Calculated properties

## Zr6CN4O (space group C2, no. 5)
MACE-MPA-0 (machine-learned potential) results
cell volume per atom: 12.4 A^3/atom

## HfPd3Al2 (space group P-3m1, no. 164)
DFT-PBEsol results
cell volume per atom: 15.4 A^3/atom

## Sc3ZnO (space group Pm-3m, no. 221)
MS0 results
cell volume per atom: 16.7 A^3/atom

## ScPtAl (space group Pnma, no. 62)
DFT-r2SCAN results
cell volume per atom: 17.5 A^3/atom

## orthorhombic yttrium orthoferrite (space group Pnma, no. 62)
DFT-PBEsol results
cell volume per atom: 10.5 A^3/atom
measured: volume = 11.19 Å³/atom (diffraction)

## RbLiTe (space group P4/nmm)
PET-OMat-S (machine-learned potential) results
cell volume per atom: 33.0 A^3/atom

## InGa3PSb3 (space group Amm2, no. 38)
PET-OMAD-S (machine-learned potential) results
cell volume per atom: 27.6 A^3/atom

## VRu2Zn (space group Fm-3m, no. 225)
DFT-r2SCAN results
cell volume per atom: 13.2 A^3/atom

## In3Ga5Al2As2Sb8 (space group Pm, no. 6)
N12 results
cell volume per atom: 29.2 A^3/atom

## PtRh4Ni3 (space group Pmm2, no. 25)
SevenNet-0 (machine-learned potential) results
cell volume per atom: 13.4 A^3/atom

## Sc5Ni4Zn (space group P4/mmm, no. 123)
SevenNet-0 (machine-learned potential) results
cell volume per atom: 16.4 A^3/atom

## Mg2NbSb3 (space group Cmcm)
PET-OMat-S (machine-learned potential) results
cell volume per atom: 24.4 A^3/atom